Calculated properties

Within PBEsol, strontium hafnium oxide (Imma) (uniaxial strain ∥ [100]: -1%) is found to have an ε$_s$ of 30.3. When unstrained SrHfO3 (orthorhombic perovskite, Pnma) is measured, the static permittivity is 26.2 (300 K, parallel-plate capacitance).
Na2SrCdSb2 (Pmc21) was studied in r2SCAN, where its reciprocal of the direction-averaged inverse hole effective mass equals 0.582 mₑ, its Voigt–Reuss–Hill shear modulus equals 16.07 GPa, its VRH-averaged elastic modulus E equals 41.22 GPa, its Poisson's ratio (Voigt–Reuss–Hill average) equals 0.282 and its speed of sound (longitudinal, polycrystalline) equals 3.401 km s⁻¹.
ordered Mg$_{0.5}$Zn$_{0.5}$O (Pm) (+1.5% shear, axes [001] and [010]) was studied in PBEsol, where its computed direct gap E$_g$,dir equals 1.569 eV. As measured, Mg0.5Zn0.5O (alloy, P63mc) has a band gap of 4.5 eV (film).
potassium palladium(II) chloride (P4/mmm) (+3.6% isotropic strain within the (100) plane) was studied in r2SCAN (remark: doubtful), where its reciprocal of the direction-averaged inverse hole effective mass equals 3.077 mₑ.
Within PBE+D3(BJ), tin(II) oxide (Pmn2$_1$) (+1% (010) biaxial strain, out-of-plane dimension fixed) is found to have a computed energy gap of 1.30 eV. Experiment gives unstrained SnO (P4/nmm) a band gap of 0.7 eV.
MoSn$_2$S$_2$Se$_4$ (P$\bar{3}$m1) was studied in rev-vdW-DF2, where its formation energy equals -0.36 eV/atom.
Within SevenNet-l3i5 (machine-learned potential), NbMnCoIn (F$\bar{4}$3m) is found to have a lowest zone-centre optic mode frequency (negative when imaginary) of 129.1 1/cm.
Within PBEsol, a sheet of CoPdBr$_4$ (lattice fixed to that of CoNiBr$_4$) is found to have an average nearest-neighbor distance of 2.514 angstrom, a vertical height h between the lowest and highest atoms of 2.959 angstrom and an average distance from the Pd site to its 6 nearest neighbors of 2.584 angstrom.
Within PBE, LaBiAl$_2$O$_6$ (I$\bar{4}$2m) is found to have a mass per unit volume of 7.461 g/cm3, an average nearest-neighbor distance of 2.037 angstrom, a lattice parameter a of 5.371 angstrom, a length of lattice vector c of 7.683 angstrom and an average distance from the Bi site to its 4 nearest neighbors of 2.475 angstrom.
ordered PtGe$_{0.125}$Si$_{0.875}$ (Cm) (lattice fixed to that of Ni$_8$GeSi$_7$) was studied in r2SCAN, where its average DOS within approximately ±0.4 eV of the Fermi level equals 0.199 states/eV per atom.
Within r2SCAN, Sr3Cr2MoO9 (P63/mmc) is found to have a maximum atom-resolved spin moment of 2.690 Bohr magnetons.
Within PBEsol, NaNiO2 (Cmcm) (spins alternating (110) planes) is found to have a net spin moment of 0.00 μ_B/atom.